Calculated properties

orthorhombic Cd3STe2 (space group Imm2), ε_biax = -3% in the (001) plane by SevenNet-l3i5 (machine-learned potential) → V/N 32 Å³ per atom
Fe2Ir4Cu3 (space group C2/m) by PET-OMat-S (machine-learned potential) → V/N 13 Å³ per atom
orthorhombic Hf5ZrSn2Ge (space group Amm2), under uniaxial strain of -2.4% in the [010] direction by SevenNet-0 (machine-learned potential) → V/N 22 Å³ per atom
monoclinic C7H4BrNS (space group P2_1), under an applied pressure of 3 GPa by PET-OMat-S+D3(BJ) (machine-learned potential) → V/N 11 Å³ per atom
trigonal TiMo2S8 (space group P-3m1) by HSE06+D3(BJ) → V/N 22 Å³ per atom
orthorhombic Au2CdGeTe4 (space group Amm2) by r²SCAN → V/N 32 Å³ per atom
Na2OsCl6 (space group R-3), -1.5% biaxial strain in the (0001) plane by optPBE-vdW → V/N 24 Å³ per atom
monoclinic Sc2Nb2Fe2SiGe3 (space group Cm), ε_biax = +1.5% in the (100) plane by PET-MAD-S 1.6 (machine-learned potential) → V/N 16 Å³ per atom
NbWPtCu (space group Pmm2) by r²SCAN → V/N 15 Å³ per atom
WGaBr6 (space group F-43m) by r2SCAN+SOC → V/N 33 Å³ per atom
rhombohedral MnO (space group R-3m), ε_biax = -2.4% in the (0001) plane by r²SCAN → V/N 10 Å³ per atom [measured: unstrained MnO (Fm-3m): volume = 10.98 Å³/atom (diffraction)]
tetragonal V3Al (space group P4/mmm) by SOGGA → V/N 13 Å³ per atom
C5H4N2O3Te2 (space group P-1) by r2SCAN+D3(BJ) → V/N 14 Å³ per atom
A15 Zr3Au, ε_biax = -1.5% in the (111) plane by GGA-PBEsol → V/N 20 Å³ per atom [measured: unstrained Zr3Au (Pm-3n): volume = 20.64 Å³/atom (diffraction)]
orthorhombic Zr3Al4 (space group Immm) by SOGGA11 → V/N 19 Å³ per atom
orthorhombic TaV2 (space group Cmmm), under uniaxial strain of +1.6% in the [100] direction by GGA-PBEsol → V/N 15 Å³ per atom [measured: unstrained TaV2 (Fd-3m): volume = 15.29 Å³/atom (diffraction)]
hexagonal TlIrS2 (space group P6_3/mmc) by SCAN → V/N 20 Å³ per atom
Mo2CrRuN4 (space group P-3m1), P-3m1 order with 18% unlike pairs by GGA-PBEsol → V/N 9 Å³ per atom
cubic Zn4P6N12S (space group I-43m) by r²SCAN → V/N 12 Å³ per atom
tetragonal TiCo2Sn (space group P4/mmm), ε_biax = -0.5% in the (001) plane by r²SCAN → V/N 14 Å³ per atom [measured: unstrained TiCo2Sn (Fm-3m): volume = 13.96 Å³/atom (diffraction)]
tetragonal La2Pt2CuAuZn4 (space group P-4m2), under uniaxial strain of +2.25% in the [110] direction by GGA-PBEsol → V/N 19 Å³ per atom
Ni2Au2Sn3 (space group Amm2) by HSE06 → V/N 19 Å³ per atom
orthorhombic Li2Al2SeS3 (space group Fmm2), P1 configuration, 67% heteroatomic pairs by GGA-PBEsol (remark: doubtful: it relaxed to a cell whose proportions differ from the given one's by over 8%) → V/N 20 Å³ per atom
monoclinic Si2C3 (space group C2/m), under uniaxial strain of +2% in the [100] direction by PBEsol+D3(BJ) → V/N 10 Å³ per atom
Cd2Zn2Se3Te (space group C2), +1% biaxial strain in the (001) plane by Stillinger-Weber (force field) → V/N 27 Å³ per atom
tetragonal CoTe (space group I-4m2) by SevenNet-0 (machine-learned potential) → V/N 23 Å³ per atom
FeMoS4Cl (space group P4/nmm) by r2SCAN+rVV10 → V/N 25 Å³ per atom
monoclinic IrInS4 (space group P2/m) by PET-MAD-S 1.6 (machine-learned potential) → V/N 20 Å³ per atom
monoclinic Ge2H8N2 (space group P2_1/c) by r2SCAN+D3(BJ) → V/N 11 Å³ per atom
α-Ga4GeO8 (space group C2/m) by r²SCAN → V/N 11 Å³ per atom [measured: volume = 10.84 Å³/atom (diffraction)]
monoclinic Pb7STe6 (space group C2/m), ε_biax = -0.5% in the (001) plane by SevenNet-0 (machine-learned potential) → V/N 34 Å³ per atom
rhombohedral Co3AsO8 (space group R-3m), under an applied pressure of 10 GPa by r²SCAN → V/N 10 Å³ per atom